Computed values

According to r2SCAN meta-GGA, orthorhombic VNiSi in Pnma, orthorhombic has a largest atom-resolved magnetic moment of 1.33 μB, a spontaneous magnetization of 0.00 T, an abs((N_↑ − N_↓)/(N_↑ + N_↓)) at E_F of 0.00 % and an E(lowest non-FM order) − E(FM) of -40 meV per magnetic atom.
According to r2SCAN+U, monoclinic SrFe₂O₄ in P2₁/c, monoclinic has an average volume per atom of 14.4 Å^3/atom. As measured, SrFe2O4 (P21/c) has a volume of 14.32 Å³/atom (diffraction).
According to r2SCAN meta-GGA, InRuO4 in P21/c has a net magnetization of 0.00 μB/atom.
At the r2SCAN meta-GGA level, cubic Sr₃Ga₂O₆ in Pa-3, cubic (non-spin-polarized) shows a mass density of 4.74 g/cm³ and a cohesive energy of 5.22 eV per atom.
At the HSE06 hybrid DFT level, tetragonal CsLiMgS₂ in I-4m2, tetragonal shows a computed minimum direct band gap of 4.52 eV and a computed energy gap including spin-orbit interaction of 4.33 eV.
According to r2SCAN meta-GGA, the gold (211) surface has a surface formation energy of 0.99 J/m^2. In experiments on Au (Fm-3m), the mean surface energy is 1.4 J/m² (solid-vapor).
According to the RPA on formation and cohesion (on r2SCAN's orbitals), B2 MnZn in Pm-3m has a cohesive energy in the random-phase approximation of 1.89 eV per atom.
According to r2SCAN+rVV10, trigonal Hg₃Te₂S in P3m1, trigonal has a net magnetization of 0.00 μB/atom.
According to r2SCAN meta-GGA, Ti2VPt5 in Ibam has a bulk modulus K of 224 GPa.
At the r2SCAN meta-GGA level, orthorhombic BaAl₂Te₂Se₂ in Cccm, orthorhombic shows a bulk modulus K of 26 GPa.
According to r2SCAN meta-GGA, tetragonal TiMoN₂ in P4/mmm, tetragonal has a largest atom-resolved magnetic moment of 0.66 μB, a spontaneous magnetization of 0.00 T, an abs((N_↑ − N_↓)/(N_↑ + N_↓)) at E_F of 0.00 % and an E(lowest non-FM order) − E(FM) of -27 meV per magnetic atom.
At the r2SCAN meta-GGA level, the monoclinic RbAg₃Te₂ (111) surface in C2/m, monoclinic shows a surface formation energy of 0.24 J/m^2.
According to r2SCAN meta-GGA, tetragonal MnGa₃ in P4₂/mnm, tetragonal has a bulk modulus K of 81 GPa.
According to r2SCAN meta-GGA, the trigonal YZr₂N₃ (10-13) surface in P-3m1, trigonal has a surface formation energy of 1.77 J/m^2.
At the HSE06 hybrid DFT level, monoclinic KEu₂Cl₇ in P2₁/c, monoclinic shows a computed energy band gap of 2.22 eV.
At the r2SCAN meta-GGA level, orthorhombic SrLaAu₃ in Cmcm, orthorhombic shows a net magnetization of 0.00 μB/atom.
At the HSE06 hybrid DFT level, LiCrSnO4 in Imma shows a net magnetization of 0.00 μB/atom.
At the a photovoltaic cell's simulation (drift-diffusion, with HSE06's gap and AMSET on r2SCAN's bands) level, rhombohedral YInSe₃ in R3m, rhombohedral shows a power conversion efficiency under lamp illumination of 14.1 %, a fill factor under lamp illumination of 69 %, a short-circuit photocurrent normalised to incident optical power from the lamp of 431 mA/W and an open-circuit voltage under lamp illumination of 0.48 V.
At the derived from r2SCAN and from AFQMC on cohesion (with the RPA's size correction) level, Mg2Ge3O8 in C2/m shows a cohesive energy density (CED) by auxiliary-field QMC of 0.4939 eV/Å³.
At the r2SCAN meta-GGA level, DyNiGe in Pnma shows an average volume per atom of 17.5 Å^3/atom.
According to r2SCAN+rVV10, pyrite-type MgSe₂ in Pa-3, cubic has an enthalpy of formation of -1.00 eV per atom.
At the r2SCAN+rVV10 level, orthorhombic NbNiAs₂ in Pnma, orthorhombic shows a shear modulus of 87 GPa and a Young's modulus E of 222 GPa.
According to r2SCAN+rVV10, trigonal PbCd₂Cl₆ in P-31m, trigonal has an enthalpy of formation of -1.42 eV per atom.
According to AFQMC on cohesion (against r2SCAN), ScAl2CON in R-3m has an auxiliary-field quantum Monte Carlo correction to the cohesive energy of -0.03 eV per atom.
At the r2SCAN meta-GGA level, the β-tin(II) tetraborate (010) surface shows a surface formation energy of 0.58 J/m^2.
At the r2SCAN meta-GGA level, cubic TiVTc₂ in Fm-3m, cubic shows a mass density of 8.66 g/cm³, a formation energy with respect to competing phases of 6 meV per atom, a cohesive energy of 5.97 eV per atom and a density of states at the Fermi energy of 0.71 per eV per atom.
According to AFQMC on cohesion (against r2SCAN), cubic CsVN₂ in Fd-3m, cubic has an auxiliary-field quantum Monte Carlo correction to the cohesive energy of -0.04 eV per atom.
At the r2SCAN+U level, orthorhombic CaCuO₂ in Cmmm, orthorhombic shows a mass density of 4.79 g/cm³ and a formation energy with respect to competing phases of 54 meV per atom.
According to r2SCAN+U+rVV10, Tutton salt Cs₂Cu(SO₄)₂·6H₂O has a computed energy band gap of 2.75 eV.
At the the RPA on formation and cohesion (on r2SCAN's orbitals) level, tolovkite (IrSbS) shows a cohesive energy in the random-phase approximation of 4.82 eV per atom and a RPA formation energy of -0.59 eV per atom.
According to r2SCAN meta-GGA, MgZnSi2P4 in I-4 has a shear modulus of 47 GPa and a Young's modulus E of 119 GPa.
At the r2SCAN meta-GGA level, monoclinic KNa(OH)₂ in P2₁/m, monoclinic shows a net magnetization of 0.00 μB/atom.